Calculations on rhombohedral Sc2O3 [R-3c, #167] (-1% uniaxial strain along [1-100]) with HSE03 yield a calculated minimum direct band gap of 5.938 eV. When unstrained Sc2O3 (Ia-3) is measured, the band gap is 5.7 eV.
Calculations on SrBi2Ta2O9 [I4/mmm] with AM05 yield a calculated minimum direct band gap of 2.560 eV. Measurements on SrBi2Ta2O9 (Cmc21) find a band gap of 3.94 eV (photoconductivity).
With LDA (VWN), we obtain for Ge2Si [P-3m1] a calculated minimum direct band gap of 0.537 eV.
With PBE0@PBE, we obtain for orthorhombic ZnGeN2 [Pna21] (+0.5% biaxial strain in the (001) plane) a calculated minimum direct band gap of 3.587 eV. Measurements on unstrained ZnGeN2 (orthorhombic, Pna21) find a band gap of 3.3 eV (direct).
Calculations on tetragonal Sn5MgO6 [P4mm, #99] (+0.75% biaxial strain in the (001) plane) with SCAN yield a calculated minimum direct band gap of 1.664 eV.
With GLLB-SC, we obtain for orthorhombic SiO2 [Pna2_1, #33] a calculated minimum direct band gap of 9.951 eV. As measured, SiO2 (P42/mnm) has an optical gap of 8.75 eV (single crystal, 290 K, optical absorption threshold).
Calculations on In2GaAlN4 [P21] (+3% shear strain between [100] and [010]) with r2SCAN yield a calculated minimum direct band gap of 1.168 eV.
With PBE+D3(BJ), we obtain for cristobalite-type BAsO4 [I-4, #82] (+1.5% biaxial strain in the (001) plane) a calculated minimum direct band gap of 4.619 eV.
With PBE, we obtain for rhombohedral B2NP [R3m, #160] a calculated minimum direct band gap of 1.351 eV.
With AM05, we obtain for Sn4S5Se3 [R3m] a calculated minimum direct band gap of 0.674 eV. As measured, SnS1.25Se0.75 (alloy, P-3m1) has an optical gap of 1.71 eV (300 K, piezoreflectance).
With RPBE, we obtain for t-ZrO2 (+2.4% uniaxial strain along [001]) a calculated minimum direct band gap of 4.066 eV. When ZrO2 (tetragonal, P42/nmc) is measured, the smallest direct gap is 5.87 eV (film, nanostructure, 5 nm layers in Al2O3 nanolaminate, Al2O3 absorption subtracted, optical transmission and reflection).
With r2SCAN, we obtain for monoclinic GeSiN2O [Cc, #9] (+1.5% biaxial strain in the (001) plane) a calculated minimum direct band gap of 4.211 eV.
Calculations on orthorhombic PbSrHfSnO6 [Pmmm, #47] (on the lattice of BaSrHfSnO6) with HSE06@PBE yield a calculated minimum direct band gap of 4.665 eV.
Calculations on tetragonal Ba2SnTiO6 [P4/mmm, #123] with MS2 yield a calculated minimum direct band gap of 2.948 eV.
With LDA, we obtain for Ga2AlSb3 [Imm2] a calculated minimum direct band gap of 0.284 eV.
With GW (G0W0@PBE), we obtain for cinnabar-type HgSe [P3221] a calculated minimum direct band gap of 1.188 eV. Measurements on HgSe (F-43m) find a band gap of 0.0 eV (zero-gap material).